We ran SevenNet-l3i5 (machine-learned potential) on InAgO [P-42m, tetragonal] and found that its formation energy is -0.26 eV per atom.
When tellurium(IV) oxide (TeO<sub>2</sub>) [P2<sub>1</sub>2<sub>1</sub>2<sub>1</sub>, orthorhombic] is calculated with DFT (PBEsol), the formation energy is -1.11 eV per atom. In experiments on TeO2 (P41212), the formation enthalpy is -77.58 kcal/mol, or -1.121 eV/atom (291 K).
When rock-salt TaC [Fm-3m] is calculated with WC, the formation energy is -0.68 eV per atom. When TaC (Fm-3m) is measured, the formation enthalpy is -143.6 kJ/mol (298 K).
We ran rSCAN on HfGeSiO<sub>6</sub> [P2, monoclinic] (remark: doubtful: it includes the strain energy of another functional's geometry) and found that its formation energy is -2.68 eV per atom.
When La<sub>2</sub>YAl<sub>3</sub>O<sub>9</sub> [Cmmm, orthorhombic] is calculated with DFT (PBE), the formation energy is -3.27 eV per atom.
When Ga8P5As2Sb [R3m] is calculated with PET-OMat-S (machine-learned potential), the formation energy is -0.33 eV per atom.
When Sr<sub>2</sub>HfSnO<sub>6</sub> [P4/m, tetragonal] is calculated with SevenNet-l3i5 (machine-learned potential), the formation energy is -2.81 eV per atom.
We ran PBE+D3(BJ) on As2Se3 [P21/c] and found that its formation energy is -0.09 eV per atom. Measurements on it find a formation enthalpy of -86.11 kJ/mol (powder, 298.15 K, fluorine combustion calorimetry).
We ran SevenNet-l3i5 (machine-learned potential) on GeSi<sub>2</sub>O<sub>6</sub> [C222, orthorhombic] and found that its formation energy is -2.37 eV per atom.
When ZrMoN2 [P-3m1] is calculated with PET-OMat-S (machine-learned potential), the formation energy is -0.87 eV per atom.
We ran DFT (PBE) on Ba<sub>2</sub>SrHf<sub>3</sub>O<sub>9</sub> [P4/mmm, tetragonal] and found that its formation energy is -3.43 eV per atom.
When WTiS<sub>2</sub>Se<sub>2</sub> [P3m1, trigonal] is calculated with rev-vdW-DF2, the formation energy is -0.89 eV per atom.
We ran PET-OMAD-S (machine-learned potential) on Sn<sub>3</sub>PtS<sub>7</sub>Se [R3m, rhombohedral] and found that its formation energy is -0.43 eV per atom.
When NiFe [Imma, orthorhombic] is calculated with RPBE (remark: doubtful: it includes the strain energy of another functional's geometry), the formation energy is 0.00 eV per atom.
When CaSrTi<sub>2</sub>O<sub>6</sub> [P4mm, tetragonal] is calculated with MACE-MPA-0+D3(BJ) (machine-learned potential), the formation energy is -3.35 eV per atom.
When Pb<sub>2</sub>AlBiO<sub>6</sub> [P4/mmm, tetragonal] is calculated with LAK, the formation energy is -1.62 eV per atom.
We ran DFT (r2SCAN) on LiPd2Sn [Fm-3m] and found that its formation energy is -0.65 eV per atom.
When GaLu<sub>3</sub>O<sub>6</sub> [R3, rhombohedral] is calculated with MS2 (remark: doubtful: it includes the strain energy of another functional's geometry), the formation energy is -3.08 eV per atom.
When ZnSnGe2O7 [C2] is calculated with DFT (r2SCAN), the formation energy is -1.79 eV per atom.
We ran rSCAN on In2AlNSb2 [P3m1] (remark: doubtful: it includes the strain energy of another functional's geometry) and found that its formation energy is -0.04 eV per atom.
We ran DFT (PBE) on NbCoAl2 [I-4m2] (remark: doubtful: it includes the strain energy of another functional's geometry) and found that its formation energy is -0.22 eV per atom.
We ran TPSS on Ru3Co2NiAl6 [Cmmm] (remark: doubtful: it includes the strain energy of another functional's geometry) and found that its formation energy is -0.64 eV per atom.
We ran MACE-MPA-0 (machine-learned potential) on CoPtCu6 [P-6m2] and found that its formation energy is 0.04 eV per atom.
When GaAl2NSb2 [P3m1] is calculated with WC, the formation energy is 0.00 eV per atom.